B3 BeTe: theory against experiment

### Cohesive energy
| source | value | notes |
|---|---|---|
| the RPA on formation and cohesion (on r²SCAN's orbitals) | 3.27 eV/atom | calculated |
| r²SCAN+rVV10 | 3.66 eV/atom | calculated |
| DFT (PBE) | 3.44 eV/atom | calculated |
| DFT (r2SCAN) | 3.5 eV/atom | calculated |
| diffusion Monte Carlo on cohesion (with LDA's fixed nodes) | 3.4 eV/atom | calculated |
| AFQMC on cohesion (with the RPA's size correction) | 3.498 eV/atom | calculated |
| AFQMC | 3.49 eV/atom | calculated |
| measured | 661 kJ/mol, or 3.43 eV per atom | heats of formation |

### Bulk modulus
| source | value | notes |
|---|---|---|
| SCAN | 59.3 GPa | calculated |
| hybrid DFT (HSE06) | 60.3 GPa | calculated |
| PET-OMAD, Reuss's bound at 300 K, on a structure that the potential relaxed and DFT didn't | 56.4 GPa | calculated |
| PET-OMat, Reuss's bound at 300 K, on a structure that the potential relaxed and DFT didn't | 53.1 GPa | calculated |
| PBE0 | 60.6 GPa | calculated |
| BEEF-vdW | 56.6 GPa | calculated |
| DFT (r2SCAN) | 59 GPa | calculated |
| revTPSS | 57.2 GPa | calculated |
| DFT (PBE) | 56.87 GPa | calculated |
| DFT-LDA | 64.61 GPa | calculated |
| RPA, on the r²SCAN structure | 61.3 GPa | calculated |
| vdW-DF3-opt2 | 58.8 GPa | calculated |
| DFT (PBEsol) | 60.35 GPa | calculated |
| optB86b-vdW | 58 GPa | calculated |
| measured | 66.8 GPa | zinc blende (B3), powder, 300 K |

### Electronic dielectric constant
| source | value | notes |
|---|---|---|
| BLYP | 7.06 | calculated |
| DFT-LDA | 7.5 | calculated |
| HSEsol | 6.86 | calculated |
| r²SCAN0 | 6.49 | calculated |
| HSE06, on the structure from r²SCAN | 6.78 | calculated |
| PBE0 | 6.73 | calculated |
| DFT (r2SCAN) | 6.881 | calculated |
| PBE+D3(BJ) | 7.54 | calculated |
| DFT (PBE) | 7.482 | calculated |
| hybrid DFT (HSE06) | 6.81 | calculated |
| PBEsol+U | 7.496 | calculated |
| r²SCAN, on the r²SCAN+rVV10 structure | 6.9 | calculated |
| r²SCAN with independent particles and HSE06's gap, on the r²SCAN structure | 6.69 | calculated |
| DFT (PBEsol) | 7.54 | calculated |
| measured | 6.9 | - |
| measured | 7 | zinc blende, 298 K, infrared reflection |

### Hole mobility at 300 K
| source | value | notes |
|---|---|---|
| PBEsol on HSE06 bands + spin-orbit coupling | 611.7 cm²/(V s) | calculated |
| measured | 20 cm²/(V s) | zincblende, 298 K |

### Band gap
| source | value | notes |
|---|---|---|
| PBE0 | 3.32 eV | calculated |
| GW (G0W0 from PBEsol) | 2.69 eV | calculated |
| GW (G0W0 from r²SCAN) | 3.26 eV | calculated |
| LAK, on the r²SCAN structure | 2.56 eV | calculated |
| DFT (r2SCAN) | 2.38 eV | calculated |
| DFT (PBE) | 2.02 eV | calculated |
| OFR2 | 2.14 eV | calculated |
| mBJ | 2.64 eV | calculated |
| HSE06, on the r²SCAN structure | 2.68 eV | calculated |
| PBE+D3(BJ) | 1.91 eV | calculated |
| DFT-LDA | 1.86 eV | calculated |
| DFT (PBEsol) | 1.83 eV | calculated |
| hybrid DFT (HSE06) | 2.69 eV | calculated |
| GW (G0W0 from PBE) | 2.76 eV | calculated |
| measured | 2.8 eV | indirect |
| measured | 2.7 eV | zincblende |

### Density
| source | value | notes |
|---|---|---|
| r²SCAN+rVV10 | 5.06 g/cm³ | calculated |
| DFT (PBE) | 4.99 g/cm³ | calculated |
| HSEsol | 5.17 g/cm³ | calculated |
| SCAN | 5.04 g/cm³ | calculated |
| DFT-LDA | 5.249 g/cm³ | calculated |
| hybrid DFT (HSE06) | 5.07 g/cm³ | calculated |
| DFT (r2SCAN) | 5.01 g/cm³ | calculated |
| HSE06+D3 | 5.33 g/cm³ | calculated |
| r²SCANh | 5.03 g/cm³ | calculated |
| DFT (PBEsol) | 5.138 g/cm³ | calculated |
| measured | 5.09 g/cm³ | zincblende, calculated (X-ray) density |
| measured | 5.1 g/cm³ | zincblende |